DFT results

Formula & Space group & System & lab value & Method & Remark & Result \\
\hline
Sn3SSe5 & Cm & sheet, 2 layers & - & r2SCAN+D3(BJ) & doubtful & mean electron effective mass 0.33 electron masses \\
GaBSb2 & R3m & Ge substituting for Ga, 25% Ge & - & DFT-r2SCAN & - & density of states within about 0.4 eV of the Fermi level 0.188 states/eV per atom \\
ScGeBiTe4 & R3m, No. 160 & 2D sheet, 1 layer & - & DFT-r2SCAN & doubtful & electron affinity 5.0 eV \\
rhombohedral arsenic(11-20) surface & - & 17.1 Å film & As (R-3m): work function 4.79 eV (photoelectric) & DFT-PBE & - & work function 4.7 eV \\
ordered SrHf0.25Zr0.25Ti0.5O3 & Pmm2, No. 25 & - & - & DFT-PBE & doubtful & hole mass (harmonic mean over directions) 1.400 m_e \\
1T-Nb2CS2 & - & 2D sheet, 2 layers & bulk Nb2CS2 (MXene): band gap 0 eV (a metal, no gap) & PBE+D3(BJ) & - & computed band gap 0.0 eV \\
In2Ni3Sb2 & C2/m, No. 12 & - & - & DFT-PBE & - & volume 18 Å³ per atom \\
cubic RbBH4 & F-43m & (001) surface, 10.4 Å film & - & DFT-PBE & - & surface energy 0.1 J/m² \\
Cd2SnO4 & Pbam & (010) surface, 5.0 Å film & - & DFT (LDA) & - & ionization potential 6.0 eV \\
α-quartz silicon(IV) oxide(0001) surface & - & 5.4 Å film & SiO2 (quartz, P3121): mean surface energy 0.78 J/m² (powder) & PBE+D3(BJ) & doubtful: it includes the strain energy of another functional's geometry & surface energy 2.3 J/m² \\
Sc4InAlGa2N8 & P2/m & - & - & DFT-PBEsol & - & mean electron effective mass 0.38 electron masses \\
ordered MoS1.75Te0.25 & Pm, No. 6 & - & - & PBE+D3(BJ) & - & computed widest gap near the Fermi level 0.608 eV; computed gap between filled and empty levels 0.608 eV \\
GaAl5N6 & C2/m, No. 12 & - & - & DFT-PBEsol & - & volume 8 Å³ per atom \\
ilmenite-type magnesium metagermanate & - & - & MgGeO3 (Pbca): optical gap 5.68 eV (polycrystal, 295 K, diffuse reflectance) & DFT-PBEsol & - & computed smallest direct gap 3.735 eV \\
Cd2HgSeTe2 & P3m1 & - & - & DFT-PBEsol & - & shear modulus (Hill average) 13.62 GPa; Young's modulus (Hill average) 37.04 GPa; elastic constant C11 66.02 GPa; elastic constant C12 34.54 GPa; elastic constant C13 30.92 GPa; elastic constant C33 70.49 GPa \\
Al6AgAuLa2 & P4mm, No. 99 & - & - & PET-OMat-S (machine-learned potential) & - & volume 21 Å³ per atom \\